First-principles data

Calculations on GeLa (Pnma, #62) with PBEsol, at 300 K with vibrations yield a volume at 300 K with vibrations by PBEsol of 26.18 Å³ per atom. Experimentally, GeLa (Cmcm) has a volume of 26.46 Å³/atom (diffraction).